Crystal, Space group, System, Method, Result, experiment
W3TeSe5, Cm, -, r²SCAN+rVV10, density 9.14 g/cm³; formation energy ΔEcp relative to the most competing phases 18 meV atom⁻¹; E_coh 5.09 eV per atom, -
NiPt, P-3m1, -, r²SCAN, formation energy from the elements 0.01 eV per atom, "NiPt (P4/mmm): formation enthalpy -19 kJ/mol (298 K, calorimetry)"
body-centered cubic Ta, -, -, r²SCAN+rVV10, formation energy from the elements 0.00 eV per atom, -
PbIF, P4/nmm, "(001) surface, against: water", r²SCAN+rVV10, semilocal IP 6.56 eV; semi-local DFT electron affinity (EA) 4.42 eV, -